DFT results

InGa2P2As in I-4m2, at 3 GPa
functional: DD-RSH-CAM
calculated lowest direct band-gap energy E_dir: 1.766 eV

RbLi2InBr5Cl in P1, at 2 GPa
functional: DD-r2SCANH
calculated lowest direct band-gap energy E_dir: 5.926 eV

CsK2InCl6 in R3, -1% biaxial strain in the (0001) plane
functional: B3PW91
calculated lowest direct band-gap energy E_dir: 5.584 eV

strontium thioaluminate (SrAl2S4) in I422, on the lattice of BaAl2S4
functional: r²SCAN
calculated lowest direct band-gap energy E_dir: 4.400 eV

RbLi2BiBr3Cl3 in P1, +1% biaxial strain in the (100) plane
functional: PBEsol
calculated lowest direct band-gap energy E_dir: 3.588 eV

SrPtO3 in Imma, +2% biaxial strain in the (100) plane, other dimensions held
functional: HSE06
calculated lowest direct band-gap energy E_dir: 1.388 eV
ΔE vs. the undeformed cell: 13.15 meV/atom
avg. in-plane stress (+ = tension): 8.126 GPa

B7N4P3 in I-4m2
functional: HSEsol
calculated lowest direct band-gap energy E_dir: 1.557 eV

RbK3Na2As2 in P3m1, -3% uniaxial strain along [11-20]
functional: LDA
remark: doubtful: the gap is so narrow that the bands may be crossed or inverted
calculated lowest direct band-gap energy E_dir: 0.022 eV

magnesium boron nitride (Mg3BN3) in P4/mmm, +1.2% uniaxial strain along [001]
functional: DD-r2SCANH
calculated lowest direct band-gap energy E_dir: 2.292 eV

Sb4AlNAs4 in I-4, +1% uniaxial strain along [110], other dimensions held
functional: HSE06
remark: doubtful
calculated lowest direct band-gap energy E_dir: 0.586 eV

Hg6SeTe5 in P3m1
functional: r2SCAN0
calculated lowest direct band-gap energy E_dir: 0.581 eV

CaScCuTe3 in P21/m, on the lattice of SrScCuTe3
functional: HSE06
calculated lowest direct band-gap energy E_dir: 1.014 eV

InGa3N4 in P-4m2
functional: HSE12s
calculated lowest direct band-gap energy E_dir: 2.188 eV
measured: In0.25Ga0.75N (alloy, wurtzite, P63mc): band gap = 2.71 eV (film, spectroscopic ellipsometry)

Cu2HgSiSTe2Se in Cm, +3.6% shear strain between [001] and [010]
functional: HSE06
calculated lowest direct band-gap energy E_dir: 1.125 eV
ΔE vs. the undeformed cell: 2.745 meV/atom
shear stress τ: 0.985 GPa

SrLa2Se4 in Fd-3m
functional: WC
calculated lowest direct band-gap energy E_dir: 2.260 eV

CdHe2SnF6 in Fm-3m
functional: DSH
calculated lowest direct band-gap energy E_dir: 10.28 eV

CuAuCdSiTe4 in I-4
functional: SCAN+rVV10
calculated lowest direct band-gap energy E_dir: 0.226 eV

GaAl2N3 in Immm, -2.4% uniaxial strain along [010], other dimensions held
functional: LDA
calculated lowest direct band-gap energy E_dir: 2.727 eV
measured: GaAl2N3 (alloy, P63mc): band gap = 4.87 eV (film, optical transmittance and reflectance)

Cd3SnTe4 in I-42m
functional: DD-RSH-CAM
calculated lowest direct band-gap energy E_dir: 2.144 eV

Pb2Zn2SSe3 in Pm, on the lattice of Pb2Cd2SSe3
functional: HSE06
calculated lowest direct band-gap energy E_dir: 0.931 eV

MgZnO2 in P-6m2, +2.4% uniaxial strain along [1-100]
functional: r²SCAN
calculated lowest direct band-gap energy E_dir: 2.481 eV
measured: MgZnO2 (alloy, P63mc): band gap = 4.5 eV (film)

KAuICl in R3m
functional: HSE06
calculated lowest direct band-gap energy E_dir: 4.527 eV

LiAgS in F-43m
functional: HSE06
calculated lowest direct band-gap energy E_dir: 1.591 eV
reciprocal of the direction-averaged inverse hole effective mass: 0.416 m_e
modulus of rigidity (Hill average): 20.33 GPa
VRH-averaged elastic modulus E: 54.19 GPa
elastic constant C11: 82.13 GPa
elastic constant C12: 39.79 GPa

CsLiI2 in P4/nmm
functional: DD-r2SCANH
calculated lowest direct band-gap energy E_dir: 6.340 eV

monoclinic hafnium molybdate in C2/c, +1.5% uniaxial strain along [100]
functional: HSE06
calculated lowest direct band-gap energy E_dir: 4.555 eV
ΔE vs. the undeformed cell: 0.846 meV/atom
σ_uniaxial (tensile > 0): 1.423 GPa

copper(I) telluride (Cu2Te) in P6_3/mmc
functional: HSE06
calculated lowest direct band-gap energy E_dir: 0.308 eV

wolframite-type magnesium tungstate
functional: HSEsol
calculated lowest direct band-gap energy E_dir: 4.863 eV
measured: band gap = 4.95 eV (77 K, excitation threshold of thermally stimulated luminescence)

SrSnN2 in I-42d
functional: HSE06
calculated lowest direct band-gap energy E_dir: 2.273 eV

BeMg3O4 in I-42m
functional: HSE06
calculated lowest direct band-gap energy E_dir: 5.634 eV

MgIn2SeSTe2 in P1
functional: r²SCAN
calculated lowest direct band-gap energy E_dir: 1.586 eV

Y2MoO6 in I-42m, on the lattice of Lu2MoO6
functional: r2SCAN+rVV10
calculated lowest direct band-gap energy E_dir: 4.282 eV

CdMg3SeTe3 in R3m, at 2 GPa
functional: HSE06
calculated lowest direct band-gap energy E_dir: 2.256 eV